Formula, Space group, System, Functional, Remark, Result, lab value
In2Se2S, R3m, -, r²SCAN+rVV10, -, calculated density 5.30 g/cm^3; energy relative to the most stable decomposition products 1 meV atom⁻¹; cohesive energy 3.46 eV atom⁻¹, -
trigonal CdSb2O6, P-31m, -, hybrid DFT (HSE06), -, theoretical band gap 3.56 eV, "band gap = 3.48 eV (powder, diffuse reflectance)"
monoclinic CsWS3, C2/m, (021) surface, r²SCAN+rVV10, perhaps lowered by a distortion, surface energy σ 0.21 J m-2, -
hexagonal Y5Ge3, P63/mcm, elements: metals, DFT (r2SCAN), another defect is cheaper, energy cost of the most favourable interchange of two atoms of different species 5.07 eV, -
Ti3MoN4, I4/mmm, -, DFT (r2SCAN), -, calculated density 6.38 g/cm^3; energy relative to the most stable decomposition products 84 meV atom⁻¹; cohesive energy 6.36 eV atom⁻¹; density of states at the Fermi energy 0.53 per eV per atom, -
orthorhombic Hf4Nb4TlSi8Sb4Te4, Cmmm, -, DFT (r2SCAN), -, modulus of rigidity 42 GPa; modulus of elasticity 103 GPa, -
Bi4Cu8O4S7, P2/m, -, r²SCAN+rVV10, -, formation energy -0.60 eV atom⁻¹, -
triclinic MgAl2Si10O24, P1, -, DFT (r2SCAN), -, formation energy -2.98 eV atom⁻¹, -
tetragonal ZnInGaSnN4, P-421m, neutral V_{Ga} defect, DFT (r2SCAN), unsure, ΔM_tot per vacancy 0.00 Bohr magnetons, -
Ni2SiP, Pbca, "(010) surface, slab: large", the study of adsorption in BEEF-vdW (on RPBE's structures), -, σ_BEEF-vdW(ΔE_ads(H)) 0.06 eV; σ_BEEF-vdW(ΔE_ads(S)) 0.11 eV; BEEF-vdW ensemble uncertainty in the adsorption energy difference between H and S 0.10 eV, -
tetragonal Y2VO4(PO4), I-4m2, -, DFT (r2SCAN), -, bulk modulus K 142 GPa, -
monoclinic scandium(III) sulfide, P21/m, -, r²SCAN+rVV10, -, formation energy -2.14 eV atom⁻¹, Sc2S3 (Fddd): formation enthalpy = -1171.5 kJ/mol (298 K)
trigonal NaAg2Y3F12, P3, -, hybrid DFT (HSE06), -, theoretical band gap 5.21 eV, -
monoclinic Zr3Ti6SbO20, P2, -, DD-r²SCANH with spin-orbit coupling, -, "DD-r²SCANH direct–fundamental gap difference E_g,dir − E_g 0.37 eV", -
monoclinic Ag7V8O24, C2, -, DFT (r2SCAN), -, modulus of rigidity 10 GPa; modulus of elasticity 28 GPa, -
tetragonal KCa2Ni2Ru4P6, I4/mmm, -, DFT (r2SCAN), -, cell volume per atom 16.8 Å³/atom, -
orthorhombic Ba2TeO5, Pnma, -, DFT (r2SCAN), -, calculated density 6.45 g/cm^3; energy relative to the most stable decomposition products -15 meV atom⁻¹; cohesive energy 4.88 eV atom⁻¹, -
trigonal KFeMo2O8, P-3m1, -, r²SCAN+U, -, theoretical band gap 2.92 eV, -
orthorhombic sodium orthovanadate, Pnma, (210) surface, DFT (r2SCAN), -, ionization potential 5.05 eV, -
cubic LuIn3O6, Ia-3, -, DFT (r2SCAN), -, calculated density 7.65 g/cm^3; energy relative to the most stable decomposition products 33 meV atom⁻¹; cohesive energy 5.18 eV atom⁻¹, -
trigonal HfGeSb6Te12, P3m1, -, r²SCAN+rVV10, -, bulk modulus K 29 GPa, -
tetragonal CaIr2Al2, I4/mmm, (102) surface, DFT (r2SCAN), -, surface energy σ 1.46 J m-2, -
tetragonal calcium ferrate(VI), I41/amd, -, DFT (r2SCAN), -, magnetic moment per atom 0.00 μB per atom, -
Cs6Sc8O15, C2/m, -, DFT-LDA, -, formation energy -3.12 eV atom⁻¹, -
triclinic Sc2Zr5GeSe14, P-1, -, DFT (r2SCAN), -, formation energy -1.52 eV atom⁻¹, -
triclinic Cr7IrTa8O32, P1, -, r²SCAN+U, -, energy relative to the most stable decomposition products 33 meV atom⁻¹, -
triclinic Y7Cu15ZnTaO32, P1, -, r²SCAN+U, -, theoretical band gap 0.40 eV, -
monoclinic Hf4AgHg2N2, P2/m, -, DFT (r2SCAN), -, magnetic moment per atom 0.00 μB per atom, -
trigonal HfNbN2, P-3m1, -, DFT (PBEsol), -, modulus of rigidity 141 GPa; modulus of elasticity 365 GPa, -
rhombohedral ZrNbFe3Rh, R3m, -, DFT (r2SCAN), -, modulus of rigidity 78 GPa; modulus of elasticity 202 GPa, -
L12 lanthanum tristannide, -, (111) surface, DFT (r2SCAN), -, adsorption energy of the undissociated NH3 molecule with the r²SCAN meta-GGA -0.81 eV, -
tetragonal LaRu2ZnP, P4/nmm, -, DFT (r2SCAN), -, cell volume per atom 17.3 Å³/atom, -